Simulation summary

| formula | space group | system | functional | remark | result | expt. |
|---|---|---|---|---|---|---|
| Pt7V | #225 | P = 8 GPa | PBEsol+SOC | - | average DOS within approximately ±0.2 eV of the Fermi level 1.310 states/eV per atom; maximum atom-resolved spin moment 1.146 μ_B; maximum magnitude of the site-projected orbital moment 0.056 μ_B | - |
| rock-salt niobium carbide | - | -0.8% equibiaxial strain in (110) | DFT (r2SCAN) | - | density ρ 7.827 g/cm³; average distance from each atom to its closest neighbor 2.223 angstrom; d_min(Nb–first shell) 2.223 angstrom; d_max from Nb to its first coordination shell 2.238 angstrom; strain perpendicular to the (110) plane 0.508 % | unstrained NbC (rock-salt, Fm-3m): density 7.6 g/cm³ |
| CuHfSi | #194 | - | DFT (r2SCAN) | - | average DOS within approximately ±0.2 eV of the Fermi level 0.344 states/eV per atom | - |
| Hf3TaS2Te5Se | Pm | -1.5% biaxial strain in the (010) plane | r2SCAN+D3(BJ) | - | cell parameter a 8.989 angstrom; b lattice parameter 3.782 angstrom; length of lattice vector c 9.404 angstrom; density ρ 7.780 g/cm³; average distance from each atom to its closest neighbor 2.658 angstrom; d_min(Ta–first shell) 2.594 angstrom | - |
| bismuth-I | - | [1-100]–[11-20] shear strain: +0.75% | AM05 | - | calculated band gap 0.00 eV | unstrained Bi (R-3m): smallest direct gap 0.01 eV (semimetal, gap at L point, approximate) |
| δ-WN | P-6m2 | +4.5% uniaxial strain along [0001], other dimensions held | optB88-vdW | - | average DOS within approximately ±0.2 eV of the Fermi level 0.578 states/eV per atom; Fermi velocity averaged over the Fermi surface 6.597 10⁵ m/s; elastic strain energy 39.30 meV atom⁻¹; uniaxial stress (tension positive) 26.95 GPa | - |
| C19Cr2Fe3O19Sb2 | #2 | uniaxially strained by -3% along [010] | Hartree-Fock | - | calculated smallest valence-to-conduction band gap at the same k-point 7.774 eV | - |
| 2H-WSe2 | P63/mmc | +2.25% shear strain between [1-100] and [11-20] | r2SCAN+rVV10 | - | hole conductivity effective mass (directional harmonic mean) 0.828 mₑ; median optical excitation energy 4.353 eV; elastic strain energy 2.607 meV atom⁻¹; tangential stress 1.787 GPa | WSe2 (monolayer, P63/mmc): hole mass 0.45 m_e (monolayer, temperature dependence of Shubnikov-de Haas oscillation amplitude) |
| SrTa2O6 (strontium metatantalate) | #12 | - | DFT (r2SCAN) | - | calculated smallest valence-to-conduction band gap at the same k-point 4.633 eV | SrTa2O6 (orthorhombic, Pnma): band gap 4.4 eV |
| Ba4CuAgSc2O8 | I4/mmm | - | DFT (r2SCAN) | - | density ρ 5.087 g/cm³; average distance from each atom to its closest neighbor 2.121 angstrom; cell parameter a 5.613 angstrom; length of lattice vector c 19.45 angstrom; average Sc-site bond length (2 nearest neighbors) 1.922 angstrom | - |
| CdCr2O6V | #146 | uniaxially strained by +3% along [11-20] | DFT (r2SCAN) | doubtful: the cells may differ in a second way, such as a distortion that only some of them made, so their differences needn't come from the stated change | elastic strain energy -5.563 meV atom⁻¹ | - |
| NbPb2S5Se | #156 | - | vdW-DF2 | - | average DOS within approximately ±0.2 eV of the Fermi level 0.382 states/eV per atom | - |
| NiTiV3Zr | #160 | - | r2SCAN+rVV10 | - | average DOS within approximately ±0.2 eV of the Fermi level 0.916 states/eV per atom | - |
| CoPd5Pt2 | #139 | spin-polarized, FM | DFT (PBEsol) | - | calculated band gap 0.00 eV | - |
| As4Ni2Pd2TiZr2 | #6 | -1.5% equibiaxial strain in (001) | PET-OMat-S+D3(BJ) (machine-learned potential) | - | elastic strain energy 5.709 meV atom⁻¹; mean in-plane stress (negative in compression) -3.852 GPa | - |
| NpSn3 | #221 | +3% equibiaxial strain in (001) | hybrid DFT (HSE06) | - | average DOS within approximately ±0.4 eV of the Fermi level 0.518 states/eV per atom; maximum atom-resolved spin moment 3.923 μ_B | unstrained NpSn3 (AuCu3 type, Pm-3m): ordered moment 0.3 μB (for Np, Mössbauer resonance) |
| MgPb2S4Sn | #166 | - | hybrid DFT (HSE06) | - | calculated band gap 0.52 eV | - |
| InAl7As7Bi | Cm | - | hybrid DFT (HSE06) | - | average Bi-site bond length (4 nearest neighbors) 2.711 angstrom | - |
| Au3Cu7 | #12 | uniaxially strained by +2.4% along [100] | EAM (force field) | - | elastic strain energy 2.865 meV atom⁻¹; uniaxial stress (tension positive) 2.811 GPa | - |
| Mn2RuSn | #216 | all spins aligned parallel | OFR2 | - | average DOS within approximately ±0.4 eV of the Fermi level 0.912 states/eV per atom; spin polarisation near the Fermi level -27.27 %; maximum atom-resolved spin moment 3.489 μ_B | - |
| Ga6InP4Sb3 | #8 | uniaxially strained by +1% along [010] | PBEsol+D3(BJ) | doubtful: the gap is so narrow that the bands may be crossed or inverted | calculated band gap 0.10 eV | - |
| BFe6N2 | #162 | P = 15 GPa | DFT (PBEsol) | - | cell parameter a 4.652 angstrom; length of lattice vector c 4.210 angstrom; density ρ 7.869 g/cm³; average distance from each atom to its closest neighbor 1.862 angstrom; average B-site bond length (6 nearest neighbors) 1.926 angstrom | - |
| GeO2SiSr6 | #123 | - | DFT (PBEsol) | without LO-TO splitting | highest phonon wavenumber at q = 0 (without LO–TO splitting) 375 cm⁻¹ | - |
| BaHfO6P2 | #148 | - | hybrid DFT (HSE06) | - | calculated smallest valence-to-conduction band gap at the same k-point 3.829 eV; hole conductivity effective mass (directional harmonic mean) 0.787 mₑ | - |
| GaAl3P2As2 | Amm2 | -0.8% biaxial strain in the (010) plane | hybrid DFT (HSE06) | - | mean atomic volume 21.4 A^3/atom | - |
| δ′-dititanium nitride | - | uniaxially strained by +1.2% along [001] | PET-MAD-S 1.6 (machine-learned potential) | - | elastic strain energy 1.335 meV atom⁻¹; uniaxial stress (tension positive) 2.942 GPa | - |
| Cd2PbSe4Zn | #6 | - | r2SCAN50 | - | calculated smallest valence-to-conduction band gap at the same k-point 4.403 eV | - |
| Au2In2Sb | #164 | - | vdW-DF3-opt1 | - | mean atomic volume 23.9 A^3/atom | - |
| CTe2 (carbon ditelluride) | #72 | P = 6 GPa | EV93 | - | average DOS within approximately ±0.4 eV of the Fermi level 0.405 states/eV per atom | - |
| AgB2CuS4 | #82 | - | hybrid DFT (HSE06) | - | cell parameter a 5.251 angstrom; length of lattice vector c 8.790 angstrom; density ρ 4.403 g/cm³; average distance from each atom to its closest neighbor 2.058 angstrom | - |
| BaCa3S4 | Cmmm | P-1 order | DFT (PBEsol) | - | heat of formation -2.14 eV/atom | - |
| AgMgPd2 | #123 | - | DFT (PBEsol) | without LO-TO splitting | highest phonon wavenumber at q = 0 (without LO–TO splitting) 251 cm⁻¹ | - |